DFT results

1. ZnCd3SSe2Te in Cm, uniaxial [010] strain of +3%: Stillinger-Weber (force field) strain energy E_s 5.270 meV/atom, uniaxial normal stress (compression negative) 2.084 GPa
2. NaSnIrH6 in P3m1: PBEsol orientationally averaged effective hole mass (harmonic average) 0.681 m₀, Hill-averaged shear modulus G_H 4.35 GPa, polycrystalline Young's modulus (Hill) 12.28 GPa, elastic stiffness coefficient c11 49.52 GPa, elastic stiffness coefficient c12 34.67 GPa
3. InCu3S2 in C2/m: r2SCAN+rVV10 volume per atom 17.3 Å³/atom
4. NbPtSi in P63mc: LDA (VWN) density of states within about 0.2 eV of the Fermi energy 0.730 states/eV per atom
5. PdAuSn4 in P4/mmm: r2SCAN volume per atom 24.0 Å³/atom
6. CaFeOTe in P21/m, lattice parameters set to CaFeOSe values: r2SCAN (remark: doubtful: differences from other cells or methods may come from unequal k-meshes, smearings or other settings) largest atomic spin magnetic moment 3.162 μB
7. MgLu3O in Pm-3m, (111) in-plane biaxial strain of +2%: PBEsol (remark: without LO-TO splitting) highest-frequency Γ mode without LO–TO splitting 352 1/cm
8. hcp Zn in P63/mmc, started as hcp: HSE06 volume per atom 15.1 Å³/atom; vs observed: volume = 15.21 Å³/atom (diffraction)
9. β′-molybdenum trioxide, sheared by +2.25% between the [010] and [001] axes: r2SCAN computed direct band gap 1.974 eV; vs observed: MoO3 (orthorhombic alpha-MoO3, Pnma): smallest direct gap = 3.2 eV (nanostructure, diffuse reflectance spectroscopy)
10. L12 Co3Pt: MACE-MPA-0 (machine-learned potential) lowest q = 0 optical phonon frequency ν_opt (minus sign if imaginary) 94.51 1/cm
11. CaScP in P4/nmm: PBEsol electrical resistivity at 300 K 90.2 micro-ohm cm
12. carbon ditelluride (CTe2) in Pa-3, under 3 GPa: rSCAN computed band gap E_g 0.79 eV